Simulation summary

compound & symmetry & system & experimental value & method & result \\
\hline
Au5Zn3 & P4/mmm & at 10 GPa & - & optPBE-vdW & volume 16 Å³ per atom \\
IrCoCu2Al6 & P3m1 & +6.75% shear strain between [0001] and [1-100] & - & SCAN & computed energy band gap 0.0 eV \\
monoclinic strontium aluminate & - & -0.5% biaxial strain in the (100) plane & unstrained SrAl2O4 (P21): band gap = 6.5 eV & LDA & computed minimum direct band gap 4.273 eV \\
KSmS2 & R-3m & - & - & SCAN+rVV10 & largest local spin magnetic moment μ_spin 5.017 μ_B \\
BaAl2ZrO6 & R32 & - & - & rigid-ion Morse (force field) & volume 11 Å³ per atom \\
terbium oxytelluride & I4/mmm & - & - & r²SCAN & largest local spin magnetic moment μ_spin 5.809 μ_B \\
Rb2BaZn2S4 & P-1 & P-1 order with 50% unlike pairs & - & PET-MAD-S 1.6 (machine-learned potential) & formation energy from the elements -1.4 eV atom⁻¹ \\
Ir3Al & I4/mcm & at 10 GPa & - & LDA & electronic density of states near the Fermi level (within about 0.2 eV) 0.773 states/eV per atom \\
Al4ZrGeS10 & Amm2 & +1% biaxial strain in the (100) plane & - & r²SCAN & hole effective mass (harmonic mean over directions) 0.551 m₀; E(ε) − E(0) 1.576 meV/atom; mean in-plane stress σ∥ (positive = tensile) 1.256 GPa \\
ScTiPbN & P-3m1 & P-3m1 order with 17% unlike pairs & - & r²SCAN & electronic density of states near the Fermi level (within about 0.4 eV) 0.503 states/eV per atom; energy relative to the P-3m1 ordering with 0% unlike pairs 7.175 meV/atom \\
InGaAs2 & Fd-3m & - & - & PET-OMat-S (machine-learned potential) & volume 22 Å³ per atom \\
double perovskite tricalcium tungstate & - & +1.5% biaxial strain in the (100) plane, other dimensions held & - & PBEsol & E(ε) − E(0) 4.784 meV/atom; mean in-plane stress σ∥ (positive = tensile) 4.272 GPa \\
TaAu5 & P4/mmm & -1.5% uniaxial strain along [100] & - & OFR2 & volume 17 Å³ per atom \\
COSe & R3m & +4.5% biaxial strain in the (10-10) plane, other dimensions held & - & rVV10 & E(ε) − E(0) 6.063 meV/atom; mean in-plane stress σ∥ (positive = tensile) 0.782 GPa \\
La2YIn3S6 & C2/m & - & - & WC & me* 0.74 m₀ \\
niobium & Im-3m & -1.6% biaxial strain in the (110) plane & unstrained Nb (Im-3m): refractive index = 2.36 (at 751 nm) & AM05 & reflectivity R(λ = 589 nm) 56.87 %; index of refraction at 589 nm 3.231; absorption index k at 589 nm 3.473; index of refraction at 193 nm 0.732; absorption index k at 193 nm 2.799 \\